Calculated properties

| Crystal | Symmetry | Case | Theory | Volume [Å³ per atom] | expt. |
|---|---|---|---|---|---|
| LaScO4 | Cm | - | LC-ωPBE+SOC | 12.9 | - |
| hexagonal Sc3ZnAl3Si2 | P-62m | - | PET-OMat-S (machine-learned potential) | 17.4 | - |
| trigonal TiAsPO6F2 | P3m1 | - | SevenNet-l3i5+D3(BJ) (machine-learned potential) | 13.7 | - |
| MgGaP | P4/nmm | - | PET-OMAD-S (machine-learned potential) | 19.1 | - |
| rhombohedral Zn5S2Se2Te | R3m | - | LDA | 21.6 | - |
| monoclinic KTlPdClBr3 | Pm | - | rev-vdW-DF2 | 32.9 | - |
| In3Al3P5Bi | Cm | - | PET-OMAD-S+D3(BJ) (machine-learned potential) | 23.7 | - |
| tetragonal TaAu3 | P4/mmm | - | HSE06 | 17.4 | - |
| InGa2P3 | I-4m2 | +1.2% biaxial strain in the (001) plane | r2SCAN | 22.2 | - |
| cubic TiCu3 | Pm-3m | - | BEEF-vdW | 13.8 | - |
| orthorhombic RbAuSe | Cmcm | - | PBEsol | 31.8 | volume = 31.76 Å³/atom (diffraction) |
| orthorhombic TiCu | Pmma | - | MACE-MPA-0 (machine-learned potential) | 14.4 | TiCu (P4/mmm): volume = 14.08 Å³/atom (diffraction) |
| tetragonal RbCs2TeH | P4/mmm | - | MACE-MPA-0 (machine-learned potential) | 39.7 | - |
| tetragonal AgZn2GaS4 | I-42m | - | SevenNet-0 (machine-learned potential) | 21.2 | - |
| monoclinic CaYPt2Cd | C2 | - | r2SCAN | 21.9 | - |
| PbBiO2F | P21/m | - | r2SCAN | 18.2 | - |